{"formula": "NaI", "sg": "Fm-3m", "case": "(110) surface, 11.3 Å film", "xc": "DFT (PBE)", "computed E_gap [eV]": 3.2, "experiment": "bulk NaI (Fm-3m): band gap = 5.8 eV"}
{"formula": "CsKBr₂ (11-20)", "sg": "P-3m1", "case": "9.4 Å thin film", "xc": "DFT (PBEsol)", "E_surf [J/m2]": 0.2}
{"formula": "TiVO₄", "sg": "I-4m2", "xc": "DFT (PBEsol)", "net magnetization [μ_B/atom]": 0.2}
{"formula": "cubic Laves phase MgZn₂", "case": "Ti at the Mg position, substituted fraction x = 1/8", "xc": "DFT (PBEsol)", "mean density of states in a window of roughly ±0.4 eV centred on E_F [states/eV per atom]": 0.332}
{"formula": "WO₂", "sg": "R3m", "case": "2D sheet, 1L", "xc": "DFT (PBE)", "CBM depth below vacuum [eV]": 5.3}
{"formula": "HfZrSi₂ (100)", "sg": "P2₁/c", "case": "12.2 Å thin film", "xc": "revPBE", "work function φ [eV]": 4.2}
{"formula": "NiZnGaBi", "sg": "P3m1", "case": "(11-20) surface, 4.1 Å film", "xc": "RPBE", "mean density of states in a window of roughly ±0.2 eV centred on E_F [states/eV per atom]": 0.653}
{"formula": "Ruddlesden-Popper Ba₂SnO₄", "sg": "I4/mmm", "xc": "PET-OMAD-S (machine-learned potential)", "mean atomic volume [Å³/atom]": 16, "experiment": "volume = 16.17 Å³/atom (diffraction)"}
{"formula": "TaNbAsP", "sg": "Imm2", "case": "neutral vacant As site, supercell of 36 atoms", "xc": "DFT (PBEsol)", "mean density of states in a window of roughly ±0.4 eV centred on E_F [states/eV per atom]": 0.330}
{"formula": "MoReS₄", "sg": "Pm", "case": "2D sheet, layer count 3", "xc": "PBE+D3(BJ)", "work function φ [eV]": 4.4}
{"formula": "tetragonal WSi2", "sg": "I4/mmm", "case": "(001) surface, 15.7 Å film", "xc": "AM05", "work function φ [eV]": 4.5, "experiment": "WSi2 (I4/mmm): work function = 4.7 eV (300 K)"}
{"formula": "hcp Zr (11-20)", "case": "11.1 Å thin film", "xc": "DFT-LDA", "work function φ [eV]": 3.5, "experiment": "Zr (P63/mmc): work function = 4.13 eV (thermionic emission)"}
{"formula": "Ti₂CdPb", "sg": "I4/mmm", "xc": "DFT (PBEsol)", "mean density of states in a window of roughly ±0.4 eV centred on E_F [states/eV per atom]": 0.942}
{"formula": "Ni₂PAs (010)", "sg": "C2/m", "case": "3.5 Å thin film", "xc": "r2SCAN meta-GGA", "remark": "doubtful: it includes the strain energy of another functional's geometry", "E_surf [J/m2]": 0.6}
{"formula": "MgCdZnO3", "sg": "Imm2", "case": "(100) surface, 8.3 Å film", "xc": "DFT-LDA", "VBM depth below vacuum [eV]": 5.9}
{"formula": "half-Heusler ScNiSb", "case": "Ag at the Ni position, dopant: Ag, 25%", "xc": "LAK", "computed energy separation between the highest filled and lowest empty states [eV]": 0.000}
{"formula": "ZrSSe", "sg": "P6₃mc", "case": "neutral native Se interstitial, supercell of 24 atoms", "xc": "r2SCAN+rVV10", "mean density of states in a window of roughly ±0.4 eV centred on E_F [states/eV per atom]": 0.300}
{"formula": "Cs₄IBr₃", "sg": "Im-3m", "xc": "DFT (PBE)", "effective mass of electrons [m0]": 0.32}
{"formula": "GeSi2C2Sn", "sg": "P3m1", "case": "(11-20) surface, 7.1 Å film", "xc": "r2SCAN+D3(BJ)-ATM", "CBM depth below vacuum [eV]": 4.2}
{"formula": "HfCoIrSi₂ (110)", "sg": "Cmme", "case": "4.8 Å thin film", "xc": "DFT (PBEsol)", "mean density of states in a window of roughly ±0.2 eV centred on E_F [states/eV per atom]": 0.947, "maximum local spin moment [μB]": 0.000}
{"formula": "LiIr", "sg": "P-6m2", "case": "(11-20) surface, 5.3 Å film", "xc": "DFT-LDA", "work function φ [eV]": 3.9}
{"formula": "ZrO₂", "sg": "P4₂/nmc", "case": "Ti at the Zr position, substituted fraction x = 1/8", "xc": "DFT-LDA", "cell parameter a [Å]": 3.557, "unit cell dimension c [Å]": 5.030, "mean distance between the dopant and its 8 nearest neighbours [Å]": 2.175, "ΔV_atom/V_atom [%]": -1.405}
{"formula": "NbSi₃C₄ (11-20)", "sg": "R3m", "case": "4.7 Å thin film", "xc": "r2SCAN meta-GGA", "E_surf [J/m2]": 2.4}
{"formula": "Ti₂TaNbSi₈", "sg": "Pm", "xc": "PET-MAD-S 1.6 (machine-learned potential)", "formation energy [eV atom⁻¹]": -0.5}
{"formula": "Mo3CoB3", "sg": "Cmcm", "xc": "DFT (PBE)", "mean density of states in a window of roughly ±0.4 eV centred on E_F [states/eV per atom]": 0.470}
{"formula": "AlN (001)", "sg": "Fm-3m", "case": "12.2 Å thin film", "xc": "DFT-LDA", "CBM depth below vacuum [eV]": 1.3, "experiment": "AlN (wurtzite, P63mc): electron affinity = 1.9 eV (298 K)"}
{"formula": "TiTaC", "sg": "Imma", "xc": "DFT (PBEsol)", "mean density of states in a window of roughly ±0.4 eV centred on E_F [states/eV per atom]": 0.625}
{"formula": "bcc Fe (110)", "sg": "Im-3m", "case": "5.9 Å thin film", "xc": "DFT (PBEsol)", "work function φ [eV]": 5.0, "experiment": "work function = 5.05 eV (bcc, single crystal, (110) face)"}
{"formula": "Al₂O₃", "sg": "R-3", "case": "F at the O position, substituted fraction x = 1/24", "xc": "DFT (PBEsol)", "computed widest DOS gap near the Fermi level E_F [eV]": 5.287, "computed energy separation between the highest filled and lowest empty states [eV]": 0.000, "experiment": "undoped Al2O3 (α (sapphire), R-3c): band gap = 8.8 eV"}
{"formula": "orthorhombic LaInO₃", "xc": "SevenNet-0 (machine-learned potential)", "formation energy [eV atom⁻¹]": -2.6}
{"formula": "NiAs-type CrTe", "sg": "P63/mmc", "case": "(11-20) surface, 6.1 Å film", "xc": "DFT (PBEsol)", "work function φ [eV]": 4.3}
{"formula": "TaWMo (100)", "sg": "Fmm2", "case": "6.3 Å thin film", "xc": "DFT-LDA", "work function φ [eV]": 4.3}